{"formula": "In₆La", "sg": "P4/nbm, #125", "xc": "GGA-PBEsol", "crystallographic density Dx [g/cm3]": 7.433, "mean nearest-neighbour distance [angstrom]": 2.925, "lattice constant a [angstrom]": 6.580, "cell length c [angstrom]": 8.544, "d_avg (In site to first-shell neighbours) [angstrom]": 2.910}
{"formula": "Hf₂O₉Sr₃Zr", "sg": "P4/mmm, #123", "xc": "r²SCAN", "crystallographic density Dx [g/cm3]": 6.765, "mean nearest-neighbour distance [angstrom]": 2.226, "lattice constant a [angstrom]": 4.120, "cell length c [angstrom]": 12.36, "average nearest-neighbor distance at the 6-coordinate Hf site [angstrom]": 2.057}
{"formula": "ScAlO₃ (scandium orthoaluminate)", "sg": "R3, #146", "case": "R3 configuration, 50% heteroatomic pairs", "xc": "GGA-PBEsol", "crystallographic density Dx [g/cm3]": 3.963, "mean nearest-neighbour distance [angstrom]": 1.931, "lattice constant a [angstrom]": 5.057, "cell length c [angstrom]": 27.23, "measured": "ScAlO3 (perovskite, Pnma): density = 4.28 g/cm³"}
{"formula": "Al₂Ge₂Te₅", "sg": "P3̄m1, #164", "xc": "rev-vdW-DF2", "crystallographic density Dx [g/cm3]": 5.687, "mean nearest-neighbour distance [angstrom]": 2.859, "lattice constant a [angstrom]": 4.100, "cell length c [angstrom]": 16.79, "average nearest-neighbor distance at the 6-coordinate Al site [angstrom]": 2.867}
{"formula": "HgO₃Zn₂", "sg": "C2, #5", "xc": "GGA-PBE", "crystallographic density Dx [g/cm3]": 7.398, "mean nearest-neighbour distance [angstrom]": 2.052, "lattice constant a [angstrom]": 10.91, "length of lattice vector b [angstrom]": 4.819, "cell length c [angstrom]": 6.864, "conventional unit-cell parameter β [°]": 109.3}
{"formula": "CaCl2-type vanadium(IV) oxide", "xc": "GGA-PBE", "crystallographic density Dx [g/cm3]": 4.602, "mean nearest-neighbour distance [angstrom]": 1.925, "lattice constant a [angstrom]": 4.588, "length of lattice vector b [angstrom]": 4.588, "cell length c [angstrom]": 2.843, "d_min(V–any atom) [angstrom]": 1.925, "measured": "VO2 (P21/c): density = 4.65 g/cm³"}
{"formula": "Fe4Mn", "sg": "Fmmm", "xc": "GGA-PBEsol", "crystallographic density Dx [g/cm3]": 8.576, "mean nearest-neighbour distance [angstrom]": 2.403, "lattice constant a [angstrom]": 2.773, "length of lattice vector b [angstrom]": 3.926, "cell length c [angstrom]": 19.80, "average nearest-neighbor distance at the 8-coordinate Mn site [angstrom]": 2.405}
{"formula": "cubic zirconium oxide", "sg": "Fm3̄m, #225", "xc": "GGA-PBEsol", "crystallographic density Dx [g/cm3]": 6.290, "mean nearest-neighbour distance [angstrom]": 2.194, "lattice constant a [angstrom]": 5.067, "average nearest-neighbor distance at the 8-coordinate Zr site [angstrom]": 2.194, "measured": "density = 6.09 g/cm³ (cubic, theoretical (fully dense)), a = 5.08 Å (fluorite)"}
{"formula": "Se₆SnTa₃", "sg": "P6₃/mcm, #193", "xc": "GGA-PBEsol", "crystallographic density Dx [g/cm3]": 8.098, "mean nearest-neighbour distance [angstrom]": 2.617, "lattice constant a [angstrom]": 5.964, "cell length c [angstrom]": 15.12, "average nearest-neighbor distance at the 3-coordinate Se site [angstrom]": 2.589}
{"formula": "Co₄Fe₂SbSi", "sg": "R3̄m, #166", "xc": "GGA-PBE", "crystallographic density Dx [g/cm3]": 8.431, "mean nearest-neighbour distance [angstrom]": 2.389, "lattice constant a [angstrom]": 4.043, "cell length c [angstrom]": 20.76, "average nearest-neighbor distance at the 8-coordinate Sb site [angstrom]": 2.638}
{"formula": "Ba2In2MnO6", "sg": "I4/mmm", "xc": "GGA-PBEsol", "crystallographic density Dx [g/cm3]": 6.503, "mean nearest-neighbour distance [angstrom]": 2.138, "lattice constant a [angstrom]": 3.795, "cell length c [angstrom]": 23.23, "average nearest-neighbor distance at the 2-coordinate In site [angstrom]": 2.059}
{"formula": "cubic barium tin oxide", "sg": "Pm3̄m, #221", "xc": "GGA-PBEsol", "crystallographic density Dx [g/cm3]": 7.193, "mean nearest-neighbour distance [angstrom]": 2.233, "lattice constant a [angstrom]": 4.125, "average nearest-neighbor distance at the 6-coordinate Sn site [angstrom]": 2.062, "measured": "density = 7.24 g/cm³ (cubic, 298 K), a = 4.108 Å (cubic perovskite)"}
{"formula": "ordered Ga₂S₁.₅Te₁.₅", "sg": "C2/m, #12", "xc": "r2SCAN+rVV10", "crystallographic density Dx [g/cm3]": 5.239, "mean nearest-neighbour distance [angstrom]": 2.473, "lattice constant a [angstrom]": 19.67, "length of lattice vector b [angstrom]": 3.646, "cell length c [angstrom]": 6.762, "conventional unit-cell parameter β [°]": 97.84}
{"formula": "Ge₂Se₂SnTe", "sg": "I4/mmm, #139", "xc": "LDA", "crystallographic density Dx [g/cm3]": 6.205, "mean nearest-neighbour distance [angstrom]": 2.747, "lattice constant a [angstrom]": 4.127, "cell length c [angstrom]": 17.27, "average nearest-neighbor distance at the 6-coordinate Ge site [angstrom]": 2.892}
{"formula": "bct elemental tin", "sg": "I4/mmm, #139", "xc": "r²SCAN", "crystallographic density Dx [g/cm3]": 7.239, "mean nearest-neighbour distance [angstrom]": 3.318, "lattice constant a [angstrom]": 3.528, "cell length c [angstrom]": 4.377, "average nearest-neighbor distance at the 12-coordinate Sn site [angstrom]": 3.388, "measured": "a = 3.182, c = 5.831 Å (diffraction); Sn (white, I41/amd): density = 7.265 g/cm³"}
{"formula": "AlO₃Sb", "sg": "R3̄c, #167", "xc": "GGA-PBE", "crystallographic density Dx [g/cm3]": 6.084, "mean nearest-neighbour distance [angstrom]": 1.999, "lattice constant a [angstrom]": 5.360, "cell length c [angstrom]": 12.95, "average nearest-neighbor distance at the 12-coordinate Sb site [angstrom]": 2.682}
{"formula": "vacancy-ordered double perovskite cesium hexachlorotellurate", "case": "-1% biaxial strain parallel to (001)", "xc": "GGA-PBEsol", "crystallographic density Dx [g/cm3]": 3.594, "mean nearest-neighbour distance [angstrom]": 2.789, "minimum first-shell coordination distance d_min of Cl [angstrom]": 2.542, "maximum first-shell Cl–neighbour separation r_max [angstrom]": 2.547, "strain perpendicular to the (001) plane [%]": 0.912, "measured": "unstrained Cs2TeCl6 (K2PtCl6 type, Fm-3m): density = 3.49 g/cm³ (298 K, pycnometry in toluene)"}
{"formula": "ordered Ge₀.₅Si₀.₅O₂", "sg": "P2₁, #4", "xc": "GGA-PBE", "crystallographic density Dx [g/cm3]": 2.947, "mean nearest-neighbour distance [angstrom]": 1.673, "lattice constant a [angstrom]": 5.079, "length of lattice vector b [angstrom]": 5.116, "cell length c [angstrom]": 7.144, "conventional unit-cell parameter β [°]": 90.28}
{"formula": "As₂Ga₃Sb", "sg": "I4̄m2, #119", "xc": "GGA-PBEsol", "crystallographic density Dx [g/cm3]": 5.415, "mean nearest-neighbour distance [angstrom]": 2.498, "lattice constant a [angstrom]": 4.115, "cell length c [angstrom]": 17.41, "average nearest-neighbor distance at the 4-coordinate Ga site [angstrom]": 2.519}
{"formula": "ordered Mg₀.₆₂₅Hg₀.₃₇₅S₀.₅Se₀.₅", "sg": "R3m, #160", "xc": "GGA-PBE", "crystallographic density Dx [g/cm3]": 4.594, "mean nearest-neighbour distance [angstrom]": 2.552, "lattice constant a [angstrom]": 4.207, "cell length c [angstrom]": 82.59, "average nearest-neighbor distance at the 4-coordinate Mg site [angstrom]": 2.549}
{"formula": "BiCa₂O₆Ta", "sg": "I4/m, #87", "xc": "LDA", "crystallographic density Dx [g/cm3]": 6.945, "mean nearest-neighbour distance [angstrom]": 2.088, "lattice constant a [angstrom]": 5.697, "cell length c [angstrom]": 8.341, "average nearest-neighbor distance at the 8-coordinate Ca site [angstrom]": 2.655}
{"formula": "Mg2HfGeO6", "sg": "R3", "xc": "r²SCAN", "crystallographic density Dx [g/cm3]": 6.316, "mean nearest-neighbour distance [angstrom]": 1.946, "lattice constant a [angstrom]": 5.127, "cell length c [angstrom]": 13.71, "average nearest-neighbor distance at the 6-coordinate Hf site [angstrom]": 2.089}
{"formula": "MnCoSn2", "sg": "P2/m", "xc": "GGA-PBEsol", "crystallographic density Dx [g/cm3]": 8.442, "mean nearest-neighbour distance [angstrom]": 2.597, "lattice constant a [angstrom]": 5.237, "length of lattice vector b [angstrom]": 4.352, "cell length c [angstrom]": 9.097, "conventional unit-cell parameter β [°]": 91.24}
{"formula": "rorisite (CaFCl)", "sg": "P4/nmm", "xc": "GGA-PBE", "crystallographic density Dx [g/cm3]": 2.955, "mean nearest-neighbour distance [angstrom]": 2.574, "lattice constant a [angstrom]": 3.906, "cell length c [angstrom]": 6.963, "average nearest-neighbor distance at the 4-coordinate Ca site [angstrom]": 2.370, "measured": "a = 3.894, c = 6.818 Å"}